formula; space group; system; experiment; theory; result
GeSb2Te4; -; sheet; -; PBEsol; "lattice constant a 4.193 Å; height between the outermost atoms 10.91 Å"
ordered HfGe0.5Si0.5O4; I-4m2; substitutional N impurity at the O site (N_O) (next to 1 Si), 3.12% N; -; PBEsol; "lattice constant a 6.643 Å; lattice constant c 6.114 Å; mean distance from the doped site to its nearest neighbour 1.723 Å; change in volume per atom 0.458 %"
Na3Sn; I4/mmm; substitutional In impurity at the Sn site (In_Sn), 1 in 8; -; PBEsol; "lattice constant a 4.822 Å; lattice constant c 9.482 Å; mean distance from the doped site to its 12 nearest neighbours 3.429 Å; change in volume per atom 0.577 %"
Nb2V2CN3; P1; -; -; PBE; "lattice constant a 3.057 Å; lattice constant b 5.283 Å; lattice constant c 5.291 Å"
RbAgHfTe3; P21/m; -; a = 8.953, b = 4.196, c = 10.817 Å (diffraction structure determination, on the paper's own axes); PBEsol; "lattice constant a 9.032 Å; lattice constant b 4.166 Å; lattice constant c 10.80 Å; density 6.677 g/cm³; mean distance to the nearest neighbour 2.933 Å; β of the conventional cell 112.5 °"
In3AsSb2; P-3m1; substitutional Se impurity at the As site (Se_As), 1 in 4; -; PBEsol; "lattice constant a 4.110 Å; lattice constant c 10.66 Å; mean distance from the doped site to its 6 nearest neighbours 2.906 Å; change in volume per atom 0.600 %"
ordered Ge0.1Si0.9; R3m; -; -; r²SCAN; "lattice constant a 3.862 Å; lattice constant c 47.26 Å"
Na3BiO4; P2/c; substitutional Ag impurity at the Na site (Ag_Na) (site 3 of 3), 1 in 12; -; r²SCAN; "lattice constant a 5.881 Å; lattice constant b 6.657 Å; lattice constant c 5.684 Å; mean distance from the doped site to its 6 nearest neighbours 2.457 Å; change in volume per atom 1.311 %"
scandium aluminate (ScAlO3); R32; substitutional Mg impurity at the Al site (Mg_Al), 12.5% Mg; -; PBEsol; "lattice constant a 5.093 Å; lattice constant c 13.60 Å; mean distance from the doped site to its 6 nearest neighbours 2.091 Å; change in volume per atom 1.232 %"
TaW; Cmmm; -; -; PBEsol; "lattice constant a 3.206 Å; lattice constant b 4.565 Å; lattice constant c 4.516 Å"
titanium disilicide (TiSi2); -; (010)-oriented slab, about 10 Å thick; -; PBE; "lattice constant a 4.803 Å; lattice constant b 8.567 Å; mean distance to the nearest neighbour 2.523 Å; height between the outermost atoms 9.352 Å"
Cd3S2Se; P-3m1; substitutional Bi impurity at the S site (Bi_S), 25% Bi; -; r²SCAN; "lattice constant a 3.921 Å; lattice constant c 10.18 Å; mean distance from the doped site to its 6 nearest neighbours 3.151 Å; change in volume per atom 6.791 %"
Ti4C3N; Pm-3m; substitutional S impurity at the C site (S_C), 1 in 12; -; PBEsol; "lattice constant a 4.313 Å; mean distance from the doped site to its 6 nearest neighbours 2.293 Å; change in volume per atom 3.025 %"
CaMg14Mn; Amm2; -; -; PBEsol; "lattice constant a 10.21 Å; lattice constant b 6.351 Å; lattice constant c 11.19 Å"
Cu2Sb; P4/nmm; Ag substituting for Cu (12-fold site), under -1.5% of biaxial strain in the (001) plane, 1 in 16; -; PBE; "lattice constant a 3.972 Å; lattice constant c 6.329 Å; mean distance from the doped site to its 12 nearest neighbours 2.783 Å; change in volume per atom 1.468 %"
ordered MoSSe0.5Te0.5; P3m1; substitutional P impurity at the Te site (P_Te), 1 in 4; -; PBE+D3(BJ); "lattice constant a 3.214 Å; mean distance from the doped site to its 3 nearest neighbours 2.445 Å; change in volume per atom -2.430 %"